Computed values

Crystal, Space group, System, measured, Theory, Remark, Result
tetragonal ordered CuGa0.5Al0.5Se2, No. 82, "Se_i^{0} center, 40-atom cell, from the pure elements", -, DFT-LDA, -, E_f 2.18 eV
(11-20) trigonal ordered CdS0.5Se0.5 surface, No. 156, 8.4 Å film, -, HSE06@PBE, -, theoretical bandgap energy 2.52 eV
rhombohedral palladium platinum telluride (PdPtTe2), No. 160, -, -, rev-vdW-DF2, -, electronic density of states near the Fermi level (within about 0.4 eV) 0.490 states/eV per atom
trigonal titanium niobium molybdenum nitride (Ti2NbMoN4), No. 156, -, -, GGA-PBEsol, doubtful, electronic density of states near the Fermi level (within about 0.4 eV) 0.489 states/eV per atom
B2 MgAu, Pm-3m, "neutral Mg-on-Au antisite, 32-atom cell", -, SCAN, -, electronic density of states near the Fermi level (within about 0.4 eV) 0.274 states/eV per atom
monoclinic cadmium titanium chloride (CdTiCl6), No. 5, -, -, PBE+D3(BJ), -, heat of formation -1.44 eV per atom
rhombohedral ordered Mg0.5Cd0.25Zn0.25S, No. 160, "Br_S center (next to 3 Mg and 1 Zn), 1 in 16", -, PET-OMat-S (machine-learned potential), -, ΔE_sub 0.78 eV
trigonal NiCuAl intermetallic, No. 156, "(11-20) surface plane, 6.6 Å film", -, GGA-PBE, doubtful: it includes the strain energy of another functional's geometry, surface energy σ 1.72 J/m²
Ga3AlAs2P2, Cm, "(010) surface, 9.8 Å film", -, r²SCAN+D3(BJ)-ATM, -, CBM depth below vacuum 4.30 eV
trigonal indium gallium aluminum arsenide (InGaAlAs3), No. 156, "Vac_As^{0} center (next to 1 Al and 3 Ga), 24-atom cell, from the pure elements", -, GGA-PBEsol, doubtful, E_f 2.93 eV
2H-WSe2, -, "P_Se center, 1 in 16", -, DFT-LDA, doubtful: it includes the strain energy of another functional's geometry, ΔE_sub 1.16 eV
Y2Sc2In3N7, Imm2, -, -, GGA-PBEsol, -, heat of formation -1.00 eV per atom
Sn2GeSi, R3m, "(11-20) surface, 8.5 Å film, hydrogen-capped", -, MACE-MPA-0 (machine-learned potential), -, excess energy per unit surface area vs. the bulk and free H2 molecules 0.120 J/m²
Ga4Al2As5P, P1, -, -, GGA-PBEsol, -, orientationally averaged effective hole mass (harmonic average) 0.187 m0; Ga2AlP3–Ga2AlAs3 mixing energy (Cc endmembers as reference) 3.614 meV/atom
monoclinic ordered MoS1.75Se0.25, No. 6, "Vac_S^{0} center (site 5 of 7), 24-atom cell, from the pure elements", -, PET-OMat-S+D3(BJ) (machine-learned potential), -, E_f 3.43 eV
3R-WS2, R3m, -, volume 17.74 Å³/atom (diffraction), DFT-LDA, -, V/N 16.9 Å³ per atom
(11-20) rhombohedral Al3BAs4 surface, No. 160, 9.6 Å film, -, GGA-PBE, -, CBM depth below vacuum 4.34 eV
monoclinic aluminum niobium oxide (AlNbO4), No. 4, "(100) surface plane, 4.9 Å film", -, HSE, -, CBM depth below vacuum 4.19 eV
(001) beta-FeB surface, No. 62, 4.0 Å film, -, r²SCAN, -, electronic density of states near the Fermi level (within about 0.2 eV) 0.332 states/eV per atom; spin polarization ratio near the Fermi energy -24.80 %; highest spin magnetic moment among all atomic sites 2.629 μ_B
trigonal ordered WS1.25Te0.75, No. 156, "Mo_W center (site 4 of 4), 1 in 12", -, PBE+D3(BJ), -, a 3.270 angstrom; c-axis length 25.44 angstrom; mean distance between the dopant and its 6 nearest neighbours 2.436 angstrom; atomic volume change ΔΩ/Ω0 -0.048 %
rhombohedral platinum bismuth antimonide (Pt4Bi3Sb5), No. 146, -, -, r²SCAN, -, mass per unit volume 11.62 g/cc; mean NN distance 2.716 angstrom; a 9.287 angstrom; c-axis length 11.57 angstrom; average distance from Bi to its 4 nearest neighbors 2.822 angstrom; average distance from Sb to its 4 nearest neighbors 2.747 angstrom
InGaAl2O6, Cm, -, -, GGA-PBEsol, -, orientationally averaged effective hole mass (harmonic average) 2.992 m0
tetragonal Fe2CoPd intermetallic, No. 123, "(110) surface plane, 7.6 Å film", -, revPBE, doubtful: it includes the strain energy of another functional's geometry, surface energy σ 1.97 J/m²
gamma-Ge3N4, No. 227, -, -, r²SCAN+D3(BJ)-ATM, -, mean high-frequency relative permittivity 6.266